Computed values

iridium(IV) oxide (IrO2), neutral vacant Ir site in a sheet, 36 atoms per supercell | r²SCAN | height between the outermost atoms: 2.076 Å | mean outward shift of the defect site's first shell of neighbours: 0.367 Å | largest shift of a host atom: 0.369 Å
ZrNbN2 [P-6m2], neutral B interstitial, 36-atom cell, from the pure elements | PET-MAD-S 1.6 (machine-learned potential) | formation energy: 4.07 eV
1T-HfS2 [P-3m1], sheet, 2 layers | PBE+D3(BJ) | mean electron effective mass: 0.43 m_e
monoclinic SrCaCd4Sb4(010) [C2/m], film 7.0 angstroms in thickness | PBEsol | ionization energy: 4.10 eV
hexagonal ordered Ta0.5Nb0.5C(11-20) [P-6m2], film 6.0 angstroms in thickness | r²SCAN | work function: 3.82 eV
cubic Ge5C3 [P-43m] | PW91 | formation energy: 0.64 eV/atom
Cd2ZnTe3 [Pm] | LDA | hole mass (harmonic mean over directions): 0.138 m_e
2H beta-gallium monoselenide | PET-MAD-S 1.6+D3(BJ) (machine-learned potential) | volume: 24.4 Å³/atom; vs experiment: volume 24.13 Å³/atom (diffraction)
MgZnO2 [P4/mmm], (110) surface, 12.7 Å film | LDA | ionization energy: 4.86 eV
rhombohedral InCu3O2 [R-3m], substitutional Mn impurity at the Cu site, 1 of 12 replaced | PBE | substitution energy: -0.21 eV
rhombohedral ordered PbTe0.5S0.5(11-20) [R-3m], film 6.7 angstroms in thickness | PBE | work function: 4.41 eV
monoclinic CdHg2Zn5S8 [Pm] | LDA | volume: 20.7 Å³/atom
In2AlGaAs3Sb [Pmm2], Pb substituting for In, 1 in 8 | PBEsol | lattice constant a: 4.261 Å | lattice constant b: 8.461 Å | lattice constant c: 6.035 Å | mean distance from the doped site to its 4 nearest neighbours: 2.799 Å | change in volume per atom: 1.452 %
rhombohedral lanthanum orthochromite, substitutional Ga impurity at the Cr site, 1 of 8 replaced | LDA | net spin moment of the cell: 3 μB | largest spin moment on one atom: 2.748 μB
hexagonal Hf2Ti2AlN3 [P63/mmc], substitutional As impurity at the N site (next to 6 Hf), As doping level: 5.56% | r²SCAN | lattice constant a: 3.134 Å | lattice constant c: 24.15 Å | mean distance from the doped site to its 6 nearest neighbours: 2.479 Å | change in volume per atom: 2.896 %
CdHgSeTe [P3m1], (11-20) surface, 6.8 Å film | HSEsol | ionization energy: 5.95 eV